Calculated properties

With MACE-MPA-0+D3(BJ) (machine-learned potential), we obtain for UO$_2$Br (No. 63) (+2.4% uniaxial strain along [100]) a volume of 21 Å³/atom. In the lab, unstrained UO2Br (Cmcm) shows a volume of 20.63 Å³/atom (diffraction).
With r²SCAN+rVV10, we obtain for Ru$_2$As$_3$N (No. 6) a density of states within about 0.2 eV of the Fermi level of 0.156 states/eV per atom.
With SevenNet-l3i5 (machine-learned potential), we obtain for ZnCu$_6$O$_8$ (No. 225) (-1.5% uniaxial strain along [111]) a volume of 13 Å³/atom.
With PBEsol+SOC, we obtain for Ni3FePt4 (P4/mmm) a density of states within about 0.2 eV of the Fermi level of 1.404 states/eV per atom, a largest spin moment on one atom of 2.893 μB and a largest orbital moment on one atom, in size of 0.071 μB.
Calculations on CuY$_3$O$_6$ (No. 2) with DFT (r2SCAN) yield a lattice constant a of 3.579 Å, a lattice constant b of 5.393 Å, a lattice constant c of 6.826 Å, a density of 5.502 g/cm³ and a mean distance to the nearest neighbour of 2.029 Å.
Calculations on Sn$_2$Ag$_2$Au (No. 51) with WC yield a theoretical band gap of 0.0 eV.
Calculations on Al$_7$GaP$_2$As$_6$ (No. 6) (-2% biaxial strain in the (100) plane) with GLLB-SC yield a mean electron effective mass of 0.33 m_e.
Calculations on MgAl2P2 (P63/mmc) with PBEsol+D3(BJ) yield a volume of 19 Å³/atom.
With PET-OMAD-S (machine-learned potential), we obtain for Ga$_8$N$_3$Sb$_5$ (No. 156) an elastic constant C11 of 60.86 GPa, an elastic constant C12 of 72.44 GPa, an elastic constant C13 of 49.10 GPa, an elastic constant C33 of 110.0 GPa and an elastic constant C44 of 20.40 GPa.
With MACE-MPA-0 (machine-learned potential), we obtain for InMg$_2$O$_4$ (No. 139) a volume of 14 Å³/atom.
Calculations on Al$_2$GaScN$_4$ (No. 1) with hybrid DFT (HSE06) yield an energy relative to the Pm order with 46% unlike pairs of -2.686 meV/atom.
With DFT-PBEsol, we obtain for Ga$_4$Co$_4$Fe$_4$NbTa$_3$ (No. 215) (at 6 GPa) a theoretical band gap of 0.0 eV.
With r²SCAN+rVV10, we obtain for PdTaTe$_4$ (No. 8) a shortest distance from Pd to its first shell of neighbours of 2.713 Å and a longest distance from Pd to its first shell of neighbours of 3.192 Å.
With PBEsol+SOC, we obtain for Co$_3$Ni$_2$ (No. 139) a net magnetic moment of 1.2 μB/atom. When Co0.6Ni0.4 (alloy, Fm-3m) is measured, the saturation moment per atom is 1.33 μB.
With DFT (r2SCAN), we obtain for Pb2ZnS2Se (Cmc21) (-1.5% biaxial strain in the (001) plane, other dimensions held) a hole mass (harmonic mean over directions) of 0.723 m_e, an energy relative to the unstrained cell of 3.740 meV/atom and a mean in-plane stress, positive in tension of -1.387 GPa.
Calculations on CaAt2 (P-3m1) (+3% biaxial strain in the (0001) plane) with CAM-B3LYP yield a theoretical smallest direct gap of 6.303 eV.